DFT results

Crystal & Symmetry & Case & experiment & Functional & Result \\
\hline
AlGaIn2As4 & R3m, No. 160 & Si replacing Ga, substituted fraction x = 1/4 & - & LDA & cell length a 4.130 Å; c 40.35 Å; mean dopant–neighbour distance over the 4 closest atoms 2.431 Å; change in cell volume per atom 0.247 % \\
HfSn2GeN4 & Cm, No. 8 & Al replacing Ge, substituted fraction x = 1/4 & - & PBE & cell length a 9.497 Å; b 5.891 Å; c 5.320 Å; mean dopant–neighbour distance over the 4 closest atoms 1.909 Å; change in cell volume per atom -0.661 % \\
BiSbTe3 & - & 2D slab & - & PBE & cell length a 4.366 Å; b 7.576 Å; separation of the outermost nuclei along the surface normal 7.508 Å \\
half-Heusler lithium zinc phosphide & - & - & a = 5.751 Å (powder, X-ray diffraction) & PBEsol & cell length a 5.674 Å; ρ 3.756 g/cc; average nearest-neighbor distance 2.457 Å; average distance between P and its 8 nearest neighbours 2.457 Å \\